Computed values

## cubic LaB₆ (space group Pm3̄m), face: (1 0 0), rich: B
r²SCAN+rVV10 results
surface energy of the lowest termination of (100) where B is richest: 2.62 J/m²
work function of the lowest termination of (100) where B is richest: 4.36 eV

## orthorhombic CdGaON (space group Pca2₁), point defect C_N
r²SCAN, against HSE06's band edges results
peak of the defect's emission: 0.91 eV
defect's classical barrier to capture: 0.55 eV

## orthorhombic TaPt₂ (space group Immm), (015) slab
DFT-r2SCAN results
work function: 5.01 eV

## TiNb5C4 (space group C2/m), (100) surface
the study of adsorption in HSE06+D4 (starting from r²SCAN's structures) results
adsorption energy of H by HSE06+D4: -1.32 eV
adsorption energy of N by HSE06+D4: -4.53 eV
adsorption energy of H less that of N by HSE06+D4: 3.21 eV

## tetragonal Cd₅TeS₄ (space group I4̄m2)
r²SCAN+rVV10 results
magnetic moment: 0.00 μB per atom

## orthorhombic HgCrO₄ (space group Cmcm)
DFT-r2SCAN results
density: 5.84 g/cm³
energy above competing phases: -20 meV/atom
cohesive energy: 3.87 eV/atom
observed: HgCrO4 (monoclinic): density = 6.06 g/cm³ (298 K)

## orthorhombic Na₂Te₂O₇ (space group Imma)
r²SCAN+rVV10 results
shear modulus: 83 GPa
Young's modulus: 201 GPa

## KTi2As2O (space group P4/mmm), (001) surface
DFT-r2SCAN results
work function: 2.01 eV

## spinel MnSc₂Se₄
DFT-r2SCAN results
largest atomic moment: 4.30 μB
magnetisation: 0.00 T
lead of parallel spins over the best other order: -5 meV per magnetic atom
observed: ordered moment = 3.57 μB (for Mn, 1.25 K, neutron powder diffraction), saturation moment per atom = 0.6786 μB (single crystal, in a saturating field, 0.5 K, pulsed-field magnetization to 23 T)

## monoclinic YAgW₂O₈ (space group C2/m)
the study of doping limits (r²SCAN, against HSE06's band edges) results
n-type doping limit below the conduction-band bottom: 2.08 eV
p-type doping limit above the valence-band top: 1.42 eV

## rhombohedral HfSi₆Te₈ (space group R3̄)
r²SCAN+rVV10 results
volume: 30.3 Å³ per atom

## tetragonal PuNi₂Si₂ (space group I4/mmm)
DFT-r2SCAN results
density: 9.25 g/cm³
energy above competing phases: -50 meV/atom
cohesive energy: 5.12 eV/atom
states at Fermi level: 0.96 per eV per atom